{"formula": "In2 O6 Pb1 Zr1", "sg": "R32", "xc": "LDA", "calculated smallest direct gap [eV]": 2.099}
{"formula": "ordered Si0.5Ge0.25Sn0.25", "sg": "Pmm2", "case": "biaxially strained by +2% in the (001) plane", "xc": "PBE0", "remark": "doubtful: the step to a band edge, which was taken from another method's bands, may not hold here", "calculated smallest direct gap [eV]": 1.524}
{"formula": "Lu2 O7 Sn2", "sg": "Fd-3m", "xc": "PBE", "calculated smallest direct gap [eV]": 2.899}
{"formula": "Ca1 Ga2 O6 Pb1", "sg": "R-3", "case": "at 3 gigapascals", "xc": "HSE06", "calculated smallest direct gap [eV]": 3.935}
{"formula": "Ba1 Sb2 Te4", "case": "2D form", "xc": "r2SCAN", "calculated smallest direct gap [eV]": 1.387}
{"formula": "H1 Li1", "sg": "Fm-3m", "case": "shear strain of +5.4% between the [110] and [001] directions", "xc": "PBE", "calculated smallest direct gap [eV]": 2.983}
{"formula": "Ge2SeTe", "sg": "Pmn21", "xc": "r2SCAN+rVV10", "calculated smallest direct gap [eV]": 0.759}
{"formula": "cubic GeTe", "sg": "Fm-3m", "xc": "GW (G0W0@PBE)", "calculated smallest direct gap [eV]": 0.432}
{"formula": "TiWO5", "sg": "Cc", "xc": "LDA", "calculated smallest direct gap [eV]": 2.107}
{"formula": "Al2 Ga1 In1 O6", "sg": "Cm", "case": "biaxially strained by +1% in the (001) plane", "xc": "HSE06@PBE", "calculated smallest direct gap [eV]": 4.409}
{"formula": "CaCdSi2O6", "sg": "C2/c", "xc": "PBE0@PBE", "calculated smallest direct gap [eV]": 6.551}
{"formula": "Si2N2O", "sg": "Cmc21", "case": "+1% uniaxial strain along [001]", "xc": "HSE06@PBE", "calculated smallest direct gap [eV]": 6.325}
{"formula": "Ga5 N6 Sc1", "sg": "P3m1", "case": "in the Ga5AlN6 lattice", "xc": "r2SCAN", "calculated smallest direct gap [eV]": 2.636}
{"formula": "α-NaS", "sg": "P-62m", "case": "+1.6% biaxial strain in the (0001) plane", "xc": "PBEsol", "calculated smallest direct gap [eV]": 1.585}
{"formula": "Ge1 Si2", "sg": "P3m1", "xc": "HSE06@PBE", "calculated smallest direct gap [eV]": 1.858}
{"formula": "beta-HfMo2O8", "sg": "C2/c", "case": "biaxially strained by +2% in the (001) plane", "xc": "PBEsol", "calculated smallest direct gap [eV]": 2.941}
{"formula": "Bi1 S4 Sb1 Sn1", "case": "2D form", "xc": "HSE06", "calculated smallest direct gap [eV]": 1.138}
{"formula": "Cu3 Se1 Ta1 Te3", "sg": "R3m", "case": "+2.4% biaxial strain parallel to (10-10), zero out-of-plane strain", "xc": "r2SCAN0", "calculated smallest direct gap [eV]": 3.257}
{"formula": "Cu1 N2 Rb1 Ti1", "sg": "P-4m2", "case": "biaxially strained by -1.6% in the (110) plane", "xc": "PBE", "calculated smallest direct gap [eV]": 1.319}
{"formula": "Ga1 In1 S1 Se1", "case": "2D form, isotropic in-plane strain of -1%", "xc": "PBEsol", "calculated smallest direct gap [eV]": 1.302}
{"formula": "O6 Si2 Ti1", "sg": "C2", "xc": "HSE03", "calculated smallest direct gap [eV]": 5.611}
{"formula": "matlockite-type YOCl", "xc": "PBE", "calculated smallest direct gap [eV]": 4.985}
{"formula": "Ru1 Si1", "sg": "P2_13", "case": "in the FeSi lattice", "xc": "HSEsol", "remark": "doubtful: the step to a band edge, which was taken from another method's bands, may not hold here", "calculated smallest direct gap [eV]": 0.901, "experiment": "unstrained Ru1 Si1 (P213): band gap 0.31 eV (activated resistivity)"}
{"formula": "ordered W0.5Mo0.5O3", "sg": "P2_1", "case": "shear strain of +2.25% between the [100] and [010] directions", "xc": "optB88-vdW", "calculated smallest direct gap [eV]": 1.328}